PBEsol+D3(BJ) predicts that B2NP [P3m1, No. 156] has a D(E) averaged from about 0.4 eV below to about 0.4 eV above EF of 0.237 states/eV per atom.
PW91 gives TaWMo2Se8 [Pmm2, No. 25] (remark: doubtful) a D(E) averaged from about 0.4 eV below to about 0.4 eV above EF of 0.274 states/eV per atom.
DFT (PBEsol) predicts that ordered NiGe0.125Si0.875 [Cm, No. 8] has a D(E) averaged from about 0.4 eV below to about 0.4 eV above EF of 0.280 states/eV per atom.
rev-vdW-DF2 predicts that ZrTi2MoSi8 [C222, No. 21] (-3.6% [001] uniaxial strain, lateral dimensions fixed) has a D(E) averaged from about 0.4 eV below to about 0.4 eV above EF of 0.351 states/eV per atom.
DFT (PBEsol) gives Ni5AuZn6 [Pmmm, No. 47] (+3% biaxial strain parallel to (100), zero out-of-plane strain) a D(E) averaged from about 0.4 eV below to about 0.4 eV above EF of 0.389 states/eV per atom, a strain energy per atom of 21.13 meV atom⁻¹ and a mean in-plane stress σ∥ (positive = tensile) of 8.954 GPa.
DFT (PBE) predicts that Nb5MoC3N3 [P3m1, No. 156] (+1.5% biaxial strain parallel to (0001), zero out-of-plane strain) has a D(E) averaged from about 0.4 eV below to about 0.4 eV above EF of 0.470 states/eV per atom, a strain energy per atom of 10.49 meV atom⁻¹ and a mean in-plane stress σ∥ (positive = tensile) of 10.19 GPa.
SCAN gives Hf4Ti3N7 [C2/m, No. 12] (uniaxial [010] strain of +2%) a D(E) averaged from about 0.4 eV below to about 0.4 eV above EF of 0.376 states/eV per atom.
DFT-LDA gives ordered WGe0.5Si1.5 [Cmmm, No. 65] (at a pressure of 7.5 GPa) a D(E) averaged from about 0.4 eV below to about 0.4 eV above EF of 0.151 states/eV per atom.
DFT (PBE) gives GaAlNAs [I-4m2] a D(E) averaged from about 0.4 eV below to about 0.4 eV above EF of 0.132 states/eV per atom and a total-energy difference E − E(ordered Pmm2) of 5.523 meV atom⁻¹.
PBE+D3(BJ) predicts that Sr3Fe2O5Br2 [I4/mmm, No. 139] has a D(E) averaged from about 0.4 eV below to about 0.4 eV above EF of 0.338 states/eV per atom, a spin polarisation near the Fermi level of -25.40 % and a largest local magnetic moment (spin contribution) of 3.266 μB. Measurements on it find an ordered moment of 4.08 μB (for Fe, 4 K, neutron powder diffraction).
rev-vdW-DF2 gives W3MoSe2Te6 [Pm] a D(E) averaged from about 0.4 eV below to about 0.4 eV above EF of 0.287 states/eV per atom.
RPBE predicts that CrTiNbN3 [P-3m1, No. 164] (uniaxial [0001] strain of +1.2%) has a D(E) averaged from about 0.4 eV below to about 0.4 eV above EF of 0.443 states/eV per atom, a spin polarisation near the Fermi level of 1.82 % and a largest local magnetic moment (spin contribution) of 2.331 μB.
r2SCAN meta-GGA predicts that NbSi2C3 [P3m1, No. 156] (-3.6% biaxial strain parallel to (11-20), zero out-of-plane strain) has a D(E) averaged from about 0.4 eV below to about 0.4 eV above EF of 0.263 states/eV per atom, a strain energy per atom of 52.35 meV atom⁻¹ and a mean in-plane stress σ∥ (positive = tensile) of -21.27 GPa.
r²SCAN+rVV10 gives HfNbO4 [Pmmn, No. 59] (remark: doubtful: the average over energy may be far from the value at the Fermi level itself, and can even change the other way) a D(E) averaged from about 0.4 eV below to about 0.4 eV above EF of 0.511 states/eV per atom.
DFT-LDA gives NbMoSn2S8 [Pmm2, No. 25] (+1.5% isotropic strain within the (010) plane) a D(E) averaged from about 0.4 eV below to about 0.4 eV above EF of 0.460 states/eV per atom.
r2SCAN meta-GGA predicts that NbSeS [P-6m2, No. 187] (remark: doubtful) has a D(E) averaged from about 0.4 eV below to about 0.4 eV above EF of 0.676 states/eV per atom.
PBE+D3(BJ) gives LiZr4N4Cl4 [R-3m, No. 166] (remark: doubtful) a D(E) averaged from about 0.4 eV below to about 0.4 eV above EF of 0.154 states/eV per atom.
r2SCAN meta-GGA predicts that ordered NbS0.5Se1.5 [P-6m2, No. 187] (+1.5% isotropic strain within the (0001) plane) (remark: doubtful) has a D(E) averaged from about 0.4 eV below to about 0.4 eV above EF of 0.697 states/eV per atom.
revPBE gives Mo6CaS8 [R-3] (+1.6% uniaxial strain along [0001]) (remark: doubtful) a D(E) averaged from about 0.4 eV below to about 0.4 eV above EF of 0.455 states/eV per atom.
DFT (PBEsol) predicts that Re3MoO12 [Im-3m, No. 229] (remark: doubtful) has a D(E) averaged from about 0.4 eV below to about 0.4 eV above EF of 0.185 states/eV per atom.
DFT-LDA gives CoNiSi4 [R-3m, No. 166] (-1% isotropic strain within the (10-10) plane) a D(E) averaged from about 0.4 eV below to about 0.4 eV above EF of 0.205 states/eV per atom.
DFT (PBE) predicts that Mg4VN4 [P-43m, No. 215] (spin-polarized, FM) has a D(E) averaged from about 0.4 eV below to about 0.4 eV above EF of 0.281 states/eV per atom, a spin polarisation near the Fermi level of 96.39 % and a largest local magnetic moment (spin contribution) of 0.940 μB.
DFT (PBE) gives SnSi4C [Cm] (-2.25% biaxial strain in the (010) plane) a D(E) averaged from about 0.4 eV below to about 0.4 eV above EF of 0.110 states/eV per atom, a strain energy per atom of 12.38 meV atom⁻¹ and a mean in-plane stress σ∥ (positive = tensile) of -4.529 GPa.
PBE+D3(BJ) gives Nb3VSe8 [P3m1] (+2.25% shear strain between [0001] and [1-100]) a D(E) averaged from about 0.4 eV below to about 0.4 eV above EF of 0.650 states/eV per atom, a spin polarisation near the Fermi level of -8.53 %, a largest local magnetic moment (spin contribution) of 0.830 μB, a strain energy per atom of 0.615 meV atom⁻¹ and a shearing stress (τ) of 0.410 GPa.
r2SCAN meta-GGA gives TaNb4CrN6 [P3m1, No. 156] (uniaxial [11-20] strain of -0.8%) a D(E) averaged from about 0.4 eV below to about 0.4 eV above EF of 0.285 states/eV per atom, a strain energy per atom of 1.220 meV atom⁻¹ and a longitudinal stress in uniaxial tension (+) or compression (−) of -4.496 GPa.
PBE+D3(BJ) gives SbB7N8 [Pmm2, No. 25] (in the AlB7N8 lattice) a D(E) averaged from about 0.4 eV below to about 0.4 eV above EF of 0.171 states/eV per atom.
r2SCAN meta-GGA gives Li2Cd5 [P4/mbm, No. 127] (remark: doubtful) a D(E) averaged from about 0.4 eV below to about 0.4 eV above EF of 0.302 states/eV per atom.
DFT (PBEsol) gives RhCoCuNi [C2, No. 5] a D(E) averaged from about 0.4 eV below to about 0.4 eV above EF of 1.324 states/eV per atom, a spin polarisation near the Fermi level of -47.47 % and a largest local magnetic moment (spin contribution) of 1.866 μB.
r2SCAN meta-GGA gives Cu3S4 [Fd-3m, No. 227] a D(E) averaged from about 0.4 eV below to about 0.4 eV above EF of 0.784 states/eV per atom.
PBE+D2 gives NbMo3S8 [P-6m2] (+1.5% uniaxial strain along [0001]) a D(E) averaged from about 0.4 eV below to about 0.4 eV above EF of 0.188 states/eV per atom.
DFT (PBE) predicts that GaSiGe2 [P1, No. 1] (P1 ordering, 50% unlike pairs) (remark: doubtful) has a D(E) averaged from about 0.4 eV below to about 0.4 eV above EF of 0.338 states/eV per atom.
DFT (PBE) predicts that WTi3Se5Te3 [P3m1, No. 156] has a D(E) averaged from about 0.4 eV below to about 0.4 eV above EF of 0.541 states/eV per atom.